Computed values

SrCaFe2O6 [Imm2]
functional: r2SCAN+U
mass density: 5.02 g/cc
E_hull (compound itself excluded from the hull): 17 meV per atom
N(E_F): 0.12 per eV per atom

HfTi2O2 [Cmmm]
functional: DFT (r2SCAN)
heat of formation: -2.27 eV/atom

Si₄B₂₈O₂₉S₁₄ [P3]
functional: r2SCAN+rVV10
heat of formation: -1.82 eV/atom

ordered PBr₀.₅Cl₃.₅ [P2₁]
functional: r2SCAN+D4
mass density: 2.26 g/cc

YLiS₂ [Pmmn]
functional: r2SCANh
mean atomic volume: 20.7 A^3/atom

Os₃W₂Hf₃ [P6₃/mcm]
functional: DFT-PBE
mean atomic volume: 17.8 A^3/atom

YHBr₂ [P6₃/mmc]
functional: r2SCAN+rVV10
mean atomic volume: 22.1 A^3/atom

NpMnF₆ [P2₁/m]
functional: DFT (r2SCAN)
mass density: 6.96 g/cc
E_hull (compound itself excluded from the hull): 13 meV per atom
cohesive energy: 5.18 eV/atom

AgKF₆ [R-3]
functional: DFT (r2SCAN)
magnetic moment per atom: 0.00 μ_B/atom

MnNiLi₂O₄ [P2], transition: Curie
functional: PBE force theorem
Curie–Weiss temperature from the magnetic force theorem: -83 K

NiFe2SiO6 [R3]
functional: r2SCAN+U
max. atomic moment: 3.93 μ_B
spontaneous magnetization: 1.00 T
lowest energy among non-FM spin configurations, referenced to FM: -57 meV per magnetic atom

Sr₃TeO₄I₂ [Amm2]
functional: r2SCANh
calculated minimum direct band gap: 4.63 eV
mass density: 5.08 g/cc
E_hull (compound itself excluded from the hull): -37 meV per atom

cubic perovskite thallium manganese trichloride, transition: Néel
functional: r2SCAN+rVV10 fit to orders, Monte Carlo
Néel point from a spin-model fit to magnetic orders: 206 K
lab value: TlMnCl3 (phase not stated): Néel temperature = 118 K (neutron scattering)

Sn₃Ac₂Ca₃ [P6₃/mcm]
functional: r2SCAN+rVV10
heat of formation: -0.77 eV/atom

lithium perchlorate (LiClO₄) [P-43m]
functional: hybrid DFT (HSE06)
mean atomic volume: 11.5 A^3/atom
lab value: LiClO4 (Pnma): volume = 11.91 Å³/atom (173 K, diffraction)

barium dioxide (BaO₂) [P6₃/mmc]
functional: hybrid DFT (HSE06)
calculated minimum direct band gap: 4.62 eV

ordered Fe₃Ge₀.₅Si₀.₅ [P4/mmm]
functional: DFT (r2SCAN)
max. atomic moment: 2.74 μ_B
spontaneous magnetization: 1.35 T

Hg₂Y [I4/mmm]
functional: DFT (r2SCAN)
heat of formation: -0.42 eV/atom

Ga₃Y₂ [Cmcm]
functional: DFT (r2SCAN)
mean atomic volume: 22.1 A^3/atom

Mg₄KAsP₂ [R-3m]
functional: r2SCAN+rVV10
mean atomic volume: 23.6 A^3/atom

MnP-type molybdenum monoarsenide
functional: the RPA on formation and cohesion (on PBEsol's orbitals)
RPA cohesive energy: 4.92 eV/atom

ThZr2S4 [P2/m]
functional: DFT (r2SCAN)
mass density: 5.83 g/cc
E_hull (compound itself excluded from the hull): 116 meV per atom
cohesive energy: 6.10 eV/atom
N(E_F): 0.56 per eV per atom

ordered PSe₀.₅S₀.₅ [C2/c]
functional: r2SCAN+D4
mean atomic volume: 24.9 A^3/atom

W₂EuB₆ [Immm]
functional: DFT-PBE
heat of formation: -0.41 eV/atom

HfSn(BO3)2 [R-3]
functional: DFT (r2SCAN)
heat of formation: -2.65 eV/atom

LiHgAsO4 [I-4]
functional: DFT (r2SCAN)
magnetic moment per atom: 0.00 μ_B/atom

LiOH·3H₂O [P1]
functional: r2SCAN+rVV10
calculated minimum direct band gap: 5.54 eV

BaZnTl [P63/mmc]
functional: DFT (r2SCAN)
compression modulus: 31 GPa

P₂TeSBr₄ [P1]
functional: r2SCAN+D4
mass density: 3.29 g/cc

PtRb₂O₂ [Immm]
functional: DFT-PBE
magnetic moment per atom: 0.00 μ_B/atom

galaxite (manganese(II) aluminate), double counting: following, kelvin: 600
functional: PBEsol+DMFT at 600 K
magnetic-ion contribution to the states at the poorer edge of the DMFT gap (0 if there is no gap or a wide band sets it): 0.0 %

ThHfPt2 [P21/m]
functional: DFT (r2SCAN)
mean atomic volume: 21.5 A^3/atom